Experimentally, ZnPt3 (Pm-3m) has a volume of 14.75 Å³/atom (diffraction). According to DFT-PBEsol, L12 ZnPt3 has an atomic volume of 14.6 Å^3/atom. According to DFT-PBEsol, Ba2BiTaS6 in Fm-3m (at 4 GPa) has an atomic volume of 24.7 Å^3/atom. According to DFT-PBE, tetragonal Tl3Al in #123 has an atomic volume of 28.1 Å^3/atom. At the DFT (LDA) level, cubic SrMgGe in #216 shows an atomic volume of 27.1 Å^3/atom. At the DFT-PBEsol level, Hf3V3Al6C10 in P-3m1 (-1.5% biaxial strain in the (0001) plane) shows an atomic volume of 10.6 Å^3/atom. Experiment gives SrF2 (Fm-3m) a volume of 15.54 Å³/atom (diffraction). At the PBE+D3(BJ)+SOC level, cubic strontium fluoride shows an atomic volume of 16.2 Å^3/atom. As measured, MgTi2O5 (Cmcm) has a volume of 11.37 Å³/atom (diffraction). According to rigid-ion Morse (force field), karrooite (magnesium dititanate) has an atomic volume of 11.7 Å^3/atom. According to PET-MAD-S 1.6 (machine-learned potential), tetragonal Rb2HfClI5 in #107 (at p = 2 GPa) has an atomic volume of 36.9 Å^3/atom. In the lab, Ni2B (I4/mcm) shows a volume of 8.82 Å³/atom (diffraction). According to DFT-PBEsol, tetragonal dinickel boride in #140 has an atomic volume of 8.5 Å^3/atom. According to DFT-r2SCAN, CsBiRe2O8 in P-3m1 (+3% biaxial strain in the (0001) plane) has an atomic volume of 22.5 Å^3/atom. According to PET-OMat-S (machine-learned potential), Cd3ZnTe2Se2 in Pm (-1.5% biaxial strain in the (001) plane) has an atomic volume of 30.8 Å^3/atom. According to DFT-PBEsol, half-Heusler TiPtGe has an atomic volume of 17.3 Å^3/atom. According to PET-OMAD-S (machine-learned potential), NbWAsP3 in Cm (at 4 GPa) has an atomic volume of 15.2 Å^3/atom. As measured, unstrained SiC (P63mc) has a volume of 10.34 Å³/atom (diffraction). At the GFN1-xTB (tight binding) level, 2H-silicon carbide ((10-10) plane strained biaxially by -1.2%) shows an atomic volume of 11.1 Å^3/atom. Experiment gives Pt (Fm-3m) a volume of 15.08 Å³/atom (diffraction). At the SevenNet-l3i5 (machine-learned potential) level, Pt in Fm-3m shows an atomic volume of 15.7 Å^3/atom. At the SevenNet-0 (machine-learned potential) level, cubic LuRu3C in #221 ((110) plane strained biaxially by -1.2%) shows an atomic volume of 14.0 Å^3/atom. In experiments on unstrained InN (P63mc), the volume is 15.39 Å³/atom (diffraction). According to PET-OMat-S (machine-learned potential), cubic indium nitride ((001) plane strained biaxially by -1%) has an atomic volume of 16.0 Å^3/atom. As measured, GeS (Pnma) has a volume of 20.54 Å³/atom (diffraction). At the rev-vdW-DF2 level, alpha-germanium monosulfide shows an atomic volume of 21.0 Å^3/atom. When unstrained Ta2O5 (Pmmm) is measured, the volume is 12.73 Å³/atom (diffraction). According to DFT-PBE, orthorhombic tantalum pentoxide in #59 (uniaxial strain ∥ [001]: -1.5%) has an atomic volume of 14.0 Å^3/atom. According to Stillinger-Weber (force field), tetragonal CdZnSeTe in #119 has an atomic volume of 28.0 Å^3/atom. According to WC, trigonal Na2PdC2 in #164 ((0001) plane strained biaxially by +1.2%) has an atomic volume of 18.5 Å^3/atom. According to MACE-MPA-0 (machine-learned potential), orthorhombic Ba3CdSn4O12 in #25 has an atomic volume of 14.2 Å^3/atom. At the Stillinger-Weber (force field) level, monoclinic Hg4SSeTe2 in #6 shows an atomic volume of 29.9 Å^3/atom. According to PET-OMat-S (machine-learned potential), rhombohedral Ge3Si in #160 has an atomic volume of 22.9 Å^3/atom. At the DFT-PBE level, orthorhombic BaSnZr2O6 in #25 ((010) plane strained biaxially by -2.4%) shows an atomic volume of 14.6 Å^3/atom. At the PBE+D3(BJ) level, Mo4S3Te5 in Pm (-1.5% biaxial strain in the (001) plane) shows an atomic volume of 21.4 Å^3/atom. Experiment gives SiO2 (P3221) a volume of 12.57 Å³/atom (diffraction). According to DFT-PBE, tetragonal silica in #141 has an atomic volume of 8.8 Å^3/atom. According to PET-MAD-S 1.6 (machine-learned potential), hexagonal calcium digermanide in #186 has an atomic volume of 23.5 Å^3/atom. At the PET-MAD-S 1.6 (machine-learned potential) level, In2AuBi in F-43m shows an atomic volume of 25.2 Å^3/atom. As measured, TiSi2 (Fddd) has a volume of 14.14 Å³/atom (diffraction). At the DFT-PBE level, cubic titanium disilicide in #225 shows an atomic volume of 17.8 Å^3/atom. At the DFT-PBEsol level, rhombohedral Rb2CdSeSO6 in #166 (R-3m ordering, 100% unlike pairs) shows an atomic volume of 16.4 Å^3/atom. According to DFT (LDA), tetragonal InAlP2 in #115 ((001) plane strained biaxially by +0.8%) has an atomic volume of 22.4 Å^3/atom.